Experimentally, BN (P-6m2) has an optical gap of 6.04 eV (deep-UV cryogenic micro-photoluminescence of the exciton). According to HSE06, BN (P-6m2) has a calculated bandgap of 5.70 eV.